Calculated properties

| compound | symmetry | system | experiment | theory | remark | result |
|---|---|---|---|---|---|---|
| IrB (iridium monoboride) | P6$_{3}$/mmc | - | - | GGA-PBE | - | enthalpy of formation -0.19 eV per atom |
| TmPdGa2 | Cmcm | - | - | r²SCAN | - | enthalpy of formation -0.85 eV per atom |
| SnSe, doped with 10^19.95 cm⁻³ Na, grown at 500 °C with anion share 0.98 | - | - | - | VASP (PBEsol with hybrid band edges) | - | log₁₀ of the free-hole density n$_{h}$ in cm⁻³ 19.95; acceptor transition level relative to the VBM 0.00163 eV; base-10 logarithm of the compensating charge per cubic centimeter 15.97; dopant chemical potential relative to saturation -0.0356 eV |
| SrLu$_{2}$O$_{4}$ (strontium lutetium oxide) | Pnma | - | - | r²SCAN | - | average volume per atom 13.9 Å^3/atom |
| D in Pd with 1000 ppm vacancies at 100 °C | - | - | - | VASP (PBEsol) | - | migration barrier height 0.292 eV; binding energy to the trap 0.184 eV; log10 K$_{S}$,eff (K$_{S}$,eff in mol m⁻³ Pa^−½) 4.01; log₁₀ of the permeability Φ in mol/(m·s·Pa^0.5) -7.109 |
| BaInGeH | R3m | - | - | r²SCAN+rVV10 | - | net spin moment 0.00 μB per atom |
| IrZn$_{2}$Ga | F$\bar{4}$3m | - | - | GGA-PBE | - | mass density 11.26 g/cm^3; energy relative to competing phases 207 meV/atom; E$_{coh}$ per atom 3.14 eV per atom; DOS at the Fermi level 0.37 per eV per atom |
| InGe$_{2}$SbO$_{8}$ | C2/c | - | - | an optimally tuned hybrid (PBE-based) | - | optimally tuned short-range exact-exchange fraction 25.6 %; spread of the WF selected for tuning 0.82 Å² |
| CaSiN$_{2}$ (calcium silicon nitride) | P2$_{1}$2$_{1}$2$_{1}$ | - | - | an estimate of Ce³⁺'s light (PBEsol ΔSCF and a learned potential's force constants, scaled to measurement) | - | estimated E$_{em}$ (Ce³⁺, 5d→4f) 2.34 eV |
| Cs2Na3GdO4 | Ibam | - | - | r²SCAN | - | mass density 4.48 g/cm^3; energy relative to competing phases 91 meV/atom; E$_{coh}$ per atom 3.83 eV per atom |
| CuAlCl$_{4}$ (copper(I) tetrachloroaluminate) | I$\bar{4}$ | - | - | r²SCAN+rVV10 | - | mass density 2.76 g/cm^3; energy relative to competing phases 7 meV/atom; E$_{coh}$ per atom 3.63 eV per atom |
| B33 ZrNi | - | (010) surface plane, spin polarization neglected | - | r²SCAN | - | WF 3.64 eV |
| BaMo$_{4}$P$_{4}$ | Cmmm | (100) surface plane | - | GGA-PBE | - | WF 1.29 eV |
| Si–S–Si(O)(O) dimer capped with HO (left) and OH (right) at +0.5% applied strain | - | - | - | GGA-PBE | - | strain and steric energy penalty 0.44 eV per dimer; IE 4.52 eV |
| Si: the Si(001) surface with 2 Cl and 2 H added, structure f8907c | - | - | - | r²SCAN | - | energy relative to the starting structure -1.98 eV |
| Re$_{6}$Te$_{3}$Se$_{8}$ | P1 | - | - | r²SCAN+rVV10 | - | enthalpy of formation -0.34 eV per atom |
| tetragonal silver indium sulfide | - | - | volume = 24.16 Å³/atom (diffraction) | r²SCAN | - | average volume per atom 24.6 Å^3/atom |
| La$_{2}$In | P6$_{3}$/mmc | (10$\bar{1}$0) surface plane | - | r²SCAN+rVV10 | - | WF 3.06 eV |
| CsTl3Cl4 | Im-3m | - | - | r²SCAN+rVV10 | - | mass density 6.35 g/cm^3; energy relative to competing phases 22 meV/atom; E$_{coh}$ per atom 3.11 eV per atom |
| PbSb2O6 | P-31m | (0001) surface | - | band alignment in G0W0 (on r²SCAN's bands) | - | G0W0 ionization potential 6.71 eV; one-shot GW electron affinity at the most stable facet 2.76 eV |
| HfIr2Pt | C2/m | - | - | r²SCAN | - | average volume per atom 15.5 Å^3/atom |
| CuZnTe$_{2}$ | P3m1 | - | - | GGA-PBE | - | average volume per atom 28.5 Å^3/atom |
| a hole in MgO at strains of +0.6% and 0% | - | - | - | HSE with exact exchange tuned to Koopmans' condition for each design | - | self-trapping energy E$_{ST}$ 0.362 eV; activation barrier for site-to-site hopping 0.0943 eV; remaining energy (after removal of the hole) 0.000 eV |
| BiAsO$_{4}$ (bismuth arsenate) | I4$_{1}$/amd | - | BiAsO4 (rooseveltite, P21/c): density = 7.01 g/cm³ | r²SCAN | - | mass density 6.76 g/cm^3; energy relative to competing phases 17 meV/atom; E$_{coh}$ per atom 4.17 eV per atom |
| Ti2N2Se | P-3m1 | - | - | r²SCAN | - | net spin moment 0.00 μB per atom |
| ScNi$_{4}$Sn | F$\bar{4}$3m | (100) surface plane | - | RPBE | - | O adsorption energy (RPBE) -0.73 eV |
| PbSi$_{2}$O$_{6}$ | P$\bar{3}$1m | - | - | r²SCAN | - | net spin moment 0.00 μB per atom |
| Be-doped CuGaSe$_{2}$ (10^15 cm⁻³) grown at 350 °C with an anion share of 1 and a Cu share of 0.9 | - | - | - | HSE (33% exact exchange) defect energies with mass action | - | log₁₀ of the free-hole density n$_{h}$ in cm⁻³ 17.61; base-10 logarithm of the compensating charge per cubic centimeter 12.51; dopant chemical potential relative to saturation -0.654 eV |
| Zn$_{2}$B$_{3}$O$_{6}$ | I$\bar{4}$3m | - | - | r²SCAN | - | enthalpy of formation -2.21 eV per atom |
| SrMgOsO$_{6}$ | P$\bar{3}$1c | (10$\bar{1}$0) surface plane | - | r²SCAN+rVV10 | - | semilocal IP 6.10 eV; depth of the conduction band minimum below the vacuum level in semilocal DFT 4.63 eV |
| rock salt calcium selenide | Fm$\bar{3}$m | La substituting for Ca | - | a hydrogen-like model (on r²SCAN+rVV10's band mass) | a hydrogen-like estimate | min(E$_{T}$ − E$_{V}$, E$_{C}$ − E$_{T}$) for the deepest defect level in HSE06 0.05 eV; dopant donor level below the CBM (HSE06) 0.05 eV |
| L1_2-ordered Ga$_{3}$Sc with Sc richness of 0.2 | - | - | - | PBE surface energies in the Wulff construction | - | percentage of {100} facets 52.6 %; dominant-facet area fraction 52.6 % |